platinum monogermanide (space group P2_13)
functional: r2SCAN meta-GGA
remark: without LO-TO splitting
top zone-centre optical mode: 184 cm^-1

Ti4RhPd (space group P4/mmm), -2% biaxial strain in the (001) plane
functional: PET-OMat-S (machine-learned potential)
elastic strain energy: 6.261 meV/atom
half-trace of the in-plane stress tensor (compression negative): -2.809 GPa

L12 Ag3Mg (space group Pm-3m)
functional: rev-vdW-DF2
frequency of the lowest Γ-point optical mode (negative values denote imaginary frequencies): 100.6 cm^-1

layered perovskite strontium orthotitanate, under +4.5% shear between [100] and [001]
functional: DFT-LDA
calculated bandgap: 1.90 eV
experiment: unstrained Sr2TiO4 (I4/mmm): band gap 3.5 eV (powder, UV-Vis against BaSO4)

perovskite potassium zinc fluoride
functional: SCAN
calculated bandgap: 4.46 eV

CrFePd8Au2 (space group Fmmm)
functional: GGA-PBEsol
remark: not the ground state
average volume per atom: 14.6 A^3/atom

Ge2SnTeS3 (space group Cm)
functional: HSE06 hybrid DFT
remark: doubtful
calculated bandgap: 0.46 eV

La2Al2SeS3 (space group Pm)
functional: GGA-PBEsol
remark: doubtful
average high-frequency dielectric constant: 13.74
n_avg (long-wavelength limit, mean over directions): 3.707

SrAg2Te2 (space group P-3m1)
functional: r2SCAN meta-GGA
average volume per atom: 29.5 A^3/atom

ZnTa2O6 (space group P42/mnm)
functional: GGA-PBEsol
remark: without LO-TO splitting
top zone-centre optical mode: 874 cm^-1

TaCrC (space group P3m1)
functional: HSE06 hybrid DFT
remark: without LO-TO splitting
top zone-centre optical mode: 690 cm^-1

wolframite-type magnesium molybdate
functional: GGA-PBEsol
Hill-averaged shear modulus G_H: 38.38 GPa
VRH Young's modulus: 105.3 GPa
polycrystalline Poisson's ratio ν (Hill average): 0.372
longitudinal sound speed in the polycrystalline material: 6.335 km/s
transverse acoustic velocity v_T in polycrystalline form: 2.860 km/s